Calculated properties

## monoclinic lithium triniobate in P2_1/c, no. 14
HSE results
calculated bandgap energy: 4.64 eV
expt.: band gap = 3.76 eV (powder, diffuse reflectance)

## tetragonal Mo3 W5 in P4/mmm, no. 123
r²SCAN results
formation energy from the elements: 0.00 eV atom⁻¹

## Hf4AlP in I422, (332) surface
r²SCAN+rVV10 results
WF: 4.17 eV

## alpha-P4S3 in Pnma, (010) surface
r²SCAN+rVV10 results
E_surf: 0.14 J/m^2

## monoclinic Lu2 O7 V2 in C2/m, no. 12
r²SCAN results
ρ: 6.16 g/cc
decomposition energy (negative if stable): 45 meV/atom
cohesive energy per atom: 6.66 eV atom⁻¹

## Heusler Ni2TiIn
r²SCAN results
net spin moment: 0.00 μB per atom

## cubic Al2 Ir1 Os1 in Fm-3m, no. 225
r²SCAN results
ρ: 13.54 g/cc
decomposition energy (negative if stable): 1 meV/atom
cohesive energy per atom: 6.38 eV atom⁻¹
density of states at the Fermi level: 0.40 per eV per atom

## LaGaTeO6 in P-31c
r²SCAN results
calculated bandgap energy: 4.17 eV

## Ir6ZnGa5 in Immm
r²SCAN results
ρ: 15.78 g/cc
decomposition energy (negative if stable): -4 meV/atom
cohesive energy per atom: 5.32 eV atom⁻¹
density of states at the Fermi level: 0.15 per eV per atom

## tetragonal Ge4 Ir1 La2 Ni3 in P4mm, no. 99
r²SCAN results
net spin moment: 0.00 μB per atom

## triclinic B2 Pt13 in P-1, no. 2, native boron interstitial
r²SCAN results
relaxation volume Ω_rel of an interstitial boron atom: 6.7 Å³
change in total magnetization of the cell upon insertion of one B atom: 0.00 μ_B

## monoclinic La1 O9 V3 in P2_1/m, no. 11, tungsten atom occupying a vanadium lattice site
the study of a defect (r²SCAN, along one configuration coordinate) results
full width at half maximum of the defect emission at 300 K: 0.63 eV
defect electron-phonon coupling strength (Huang-Rhys S): 9.0